First-principles data

We ran r2SCAN on CoPd [Cmcm] and found that its density is 10.46 g/cm³, its energy above competing phases is 50 meV/atom, its cohesive energy is 4.38 eV/atom and its states at Fermi level is 0.59 per eV per atom.

When orthorhombic BaSi₂ is calculated with HSE06, the calculated least direct gap is 1.41 eV. When BaSi2 (Pnma) is measured, the smallest direct gap is 1.39 eV (film, 500 nm, 295 K, direct absorption edge from photocurrent spectrum).

When the (310) surface of Li2CdCl4 [Fd-3m] is calculated with band alignment in G0W0 (on r2SCAN's bands), the ionisation energy by G0W0 is 9.72 eV and the electron affinity by G0W0 at the most stable face is 3.09 eV.

We ran PET-MAD on the (001) facet of TaWB₂ [Pmmn] and found that its adsorption energy of whole N2 by a learned potential, which relaxed the structures is -0.74 eV.

When the (102̄) facet of Li₂TlMgSbSe₄ [Cm] is calculated with r2SCAN+rVV10, the surface energy is 0.4 J/m2.

When Ca3PbSnAs2Se2 [P-3m1] is calculated with r2SCAN+rVV10, the net moment is 0.0 μB/atom.

When RbInW₂O₈ [C2/c] is calculated with r2SCAN, the bulk modulus is 80 GPa.

When ordered Sc₀.₅Ga₀.₅N [Pna2₁] is calculated with r2SCAN, the energy of formation is -1.2 eV/atom.

When SrHg₂In [Cmcm] is calculated with r2SCAN+rVV10, the calculated band gap is 0.0 eV.

We ran r2SCAN+D4 on TaNb₈C₃P₅SBr [P3m1] and found that its density is 7.08 g/cm³, its energy above competing phases is 38 meV/atom and its states at Fermi level is 0.30 per eV per atom.

When Cu₂₈Be₃Ge₅ [P31m] is calculated with LDA, the volume is 11 Å³/atom.

We ran the study of adsorption in BEEF-vdW (on RPBE's structures) on the (101̄0) facet of Mn₂AsTe [P6̄m2] (slab: large) and found that its spread of the adsorption energy of O over BEEF-vdW's ensemble is 0.38 eV.

We ran r2SCAN on GdHfO₂N [Pnma] and found that its volume is 13 Å³/atom.

When Ba2PdO3 [Immm] is calculated with r2SCAN+rVV10, the density is 6.87 g/cm³, the energy above competing phases is -67 meV/atom and the cohesive energy is 5.15 eV/atom.

We ran derived from HSE06+D3, and from the study of self-trapping (r2SCAN+rVV10, with the carrier's self-interaction removed), with any spin-orbit correction on CdCl₂ [P3̄m1] and found that its calculated band gap, with any spin-orbit shift, less the depth of the self-trapped hole's level is 2.83 eV.

We ran GW (G₀W₀@r2SCAN) on Be2GeO4 [R-3] (start: r²SCAN) and found that its calculated band gap is 7.6 eV.

When Al on the Mg site in MgGeWN₄ [R3] is calculated with r2SCAN, against HSE06's band edges, the defect's donor level, below the conduction-band bottom is 0.61 eV and the defect's deepest level, from the nearer band edge is 0.61 eV.

We ran r2SCAN on a H interstitial in Ni₃BeSi₂ [Pnma] and found that its binding energy of one added H atom is -0.05 eV, its volume that one added H atom takes up is 4.7 Å³ and its change of the cell's net moment with one H atom added is 0.00 μB.

We ran r2SCAN on Fe₃CuAl₄ [P4/mmm] and found that its density is 5.56 g/cm³, its energy above competing phases is 28 meV/atom, its cohesive energy is 4.25 eV/atom and its states at Fermi level is 0.21 per eV per atom.

We ran r2SCAN on the (101̄0) facet of TaC [P6₃/mmc] and found that its surface energy is 2.3 J/m2. Experimentally, TaC (phase not stated) has a mean surface energy of 1.29 J/m² (1373 K).

When Ga₄Al₂O₉ [C2/m] is calculated with HSE06, the energy of formation is -2.3 eV/atom.

When V₂Ru₃Ir₃ [P6̄m2] is calculated with r2SCAN, the shear modulus is 173 GPa and the Young's modulus is 442 GPa.

We ran r2SCAN+rVV10 on Tl₂WO₄ [P1̄] and found that its density is 9.34 g/cm³, its energy above competing phases is -20 meV/atom and its cohesive energy is 5.25 eV/atom. In the lab, Tl2WO4 (hexagonal) shows a density of 7.854 g/cm³.

When Sr4ZrIr2O9 [P321] is calculated with the study of doping limits (r2SCAN, against HSE06's band edges), the p-type doping limit above the valence-band top is -0.09 eV.

When the (103) facet of Nb₃WIr₂Pt₆ [Pmm2] is calculated with r2SCAN, the surface energy is 2.4 J/m2.

We ran r2SCAN on CuHgZnScTe₄ [I4̄] and found that its energy of formation is -0.6 eV/atom.

When Mg₁₀Mn₃O₁₆ [C2/m] is calculated with r2SCAN+U, the volume is 10 Å³/atom.

When full-Heusler Co₂VGa is calculated with r2SCAN, the mean energy of a set of vacancies is 1.71 eV.

When Lu₁₇Ga₁₈ZrO₅₃N [P3m1] is calculated with HSE06, the calculated band gap is 3.5 eV.

We ran r2SCAN on the (010) facet of CaLa₂ZrO₆ [P2₁] and found that its surface energy is 1.1 J/m2.

When a neutral Cu vacancy in Na4Cu2SbP [Amm2] (Cu-rich) is calculated with r2SCAN, the defect formation energy is 1.1 eV.

When AgAlSiSe₄ [I4̄] is calculated with HSE06, the calculated least direct gap is 3.42 eV.